orthorhombic Ni1 O4 Rb1 Sn1 [Pnma] by PBE+U → net spin moment 0.00 μB per atom
tetragonal ordered Hf0.5Ti0.5N [P4/mmm] by PET-OMat-S (machine-learned potential) → ΔEf -1.78 eV/atom
yttrium monohydride (YH), ultrathin sheet by PBEsol+SOC (remark: doubtful: so small a gap may close between the k-points) → theoretical bandgap energy 0.05 eV
cubic manganese gallium nitride (Mn3GaN) [Pm-3m] by PBEsol → atomic volume 10.3 Å³/atom; vs lab value: volume 11.85 Å³/atom (diffraction)
trigonal Cd1 Mg1 O3 Zn1 [P3m1], +1.5% uniaxial strain along [1-100] by GW (G0W0 from PBE) → theoretical direct gap Eg,dir 2.085 eV
Ta1 Te4 W1, ultrathin sheet by PBE → work function 4.90 eV
orthorhombic Ca1 Co2 O4 [Cmcm] by LDA → atomic volume 9.0 Å³/atom
t-hafnium dioxide by HSE06 → theoretical bandgap energy 6.39 eV; vs lab value: HfO2 (amorphous): band gap 5.7 eV (electron energy loss spectroscopy)
monoclinic Hf1 Mg4 O8 Si1 [C2/m], +2% uniaxial strain along [010], other dimensions held by PBE → ⟨dNN⟩ 1.922 angstrom, shortest O nearest-neighbour distance 1.795 angstrom, maximum first-shell O–neighbour separation r_max 2.140 angstrom
wurtzite ZnO [P63mc], +1.5% uniaxial strain along [0001] by PET-OMAD-S (machine-learned potential) → energy relative to the unstrained structure 1.155 meV per atom, axial stress under uniaxial loading (tensile positive) 2.119 GPa
trigonal Fe1 Ni1 Te2 [P-3m1] by PBEsol → unit cell dimension a 3.891 angstrom, c-axis length 5.213 angstrom, calculated density 8.982 g cm⁻³, ⟨dNN⟩ 2.576 angstrom, shortest Ni nearest-neighbour distance 2.607 angstrom, maximum first-shell Ni–neighbour separation r_max 2.630 angstrom
monoclinic N3 Nb1 Ta1 V1 [Pm], +2.4% biaxial strain in the (100) plane by PBE → atomic volume 10.6 Å³/atom
tetragonal Ba4 O15 Pb1 Sn5 [P4/mmm] by PBE → electron effective mass 0.17 m_0
ScAlO3 [P3m1], at 10 GPa by B3PW91 → theoretical direct gap Eg,dir 6.110 eV
cubic Ga16 Ni7 Ti6 [Fm-3m], at 6 GPa by LAK → density of states within about 0.4 eV of the Fermi energy 0.372 states/eV per atom
trigonal Al2 Lu1 O6 Y1 [P-3m1] by r2SCAN → ΔEf -3.58 eV/atom